First-principles data

| Formula | Symmetry | Case | Functional | Remark | Result | expt. |
|---|---|---|---|---|---|---|
| TaZr<sub>3</sub>C<sub>2</sub>N<sub>2</sub> | Cmmm | - | BEEF-vdW | - | volume 12.1 Å³ per atom | - |
| Pt<sub>2</sub>Te<sub>2</sub>Cl<sub>3</sub>F | P1 | - | GAM | - | hole mass (harmonic mean over directions) 1.308 m_e | - |
| RuCoGaGe | F-43m | - | AM05 | - | lowest optical phonon at the zone centre (negative if imaginary) 190.1 cm⁻¹ | - |
| AlB<sub>2</sub>N<sub>3</sub> | Imm2 | - | BEEF-vdW | - | volume 7.4 Å³ per atom | - |
| Al<sub>2</sub>BP<sub>2</sub>As | I-4m2 | under biaxial strain of -2.4% in the (001) plane, other dimensions fixed | MGGAC | - | calculated band gap 1.45 eV | - |
| Cd<sub>3</sub>Mg<sub>2</sub>SeTe<sub>4</sub> | I-4m2 | P = 2 GPa | PET-OMAD-S (machine-learned potential) | - | volume 30.9 Å³ per atom | - |
| MgO<sub>2</sub> (magnesium dioxide) | Cmcm | - | r2SCAN | - | energy of formation -1.60 eV per atom | MgO2 (Pa-3): formation enthalpy = -148.9 kcal/mol (298 K) |
| Ba2Mg3Al | R-3m | - | r2SCAN | - | lattice constant a 6.428 Å; lattice constant c 15.90 Å; density 3.280 g/cm³; mean distance to the nearest neighbour 3.396 Å | - |
| L10 VIr | P4/mmm | +5.4% shear strain between [110] and [001] | r2SCAN | without LO-TO splitting | top optical phonon 257 cm⁻¹ | - |
| Zn2GaPN4 | I-4 | +1% biaxial strain in the (001) plane | optPBE-vdW | - | volume 11.1 Å³ per atom | - |
| Na2SnTeO6 | R3 | -2% uniaxial strain along [0001] | MACE-MPA-0 (machine-learned potential) | - | volume 13.4 Å³ per atom | unstrained Na2SnTeO6 (P21/c): volume = 11.35 Å³/atom (diffraction) |
| TiCoAg | I4mm | - | RPA@r²SCAN | - | energy of formation -0.01 eV per atom | - |